## AlB2-type zirconium diboride, ruthenium on the zirconium site, 1 out of 8
r2SCAN+SOC results
density of states within about 0.4 eV of the Fermi energy: 0.226 states/eV per atom

## VB2F8 in C2/m, neutral lithium at an interstitial site, 33-atom supercell
r2SCAN+D3(BJ) results
calculated largest energy gap near the Fermi level: 1.393 eV
calculated ε(lowest unoccupied) − ε(highest occupied): 0.000 eV

## lithium aluminum selenide (LiAlSe2) in I-42d, (1 1 0) slab, 6.2 Å thick film
HSE06 hybrid DFT results
calculated Eg: 3.33 eV
experiment: bulk LiAlSe2 (Pna21): band gap = 3.6 eV (powder, optical band gap)

## PtIr2 in Cmcm
r2SCAN meta-GGA results
calculated Eg: 0.00 eV

## titanium monosilicide (TiSi) in Cmmm, zirconium on the titanium site, 1 out of 16
rev-vdW-DF2 results
density of states within about 0.4 eV of the Fermi energy: 0.602 states/eV per atom

## MgBa in P4/mmm
r2SCAN meta-GGA results
enthalpy of formation: -0.05 eV/atom

## Pt3Se4Te2 in Cm, 2D form, 2 monolayers
DFT-LDA results
remark: doubtful: the gap is so narrow that the bands may be crossed or inverted
calculated minimum vertical band gap: 0.200 eV

## Ba2Au in P-3m1, Cd substituting for Au, 1 in 9
HISS results
density of states within about 0.4 eV of the Fermi energy: 0.758 states/eV per atom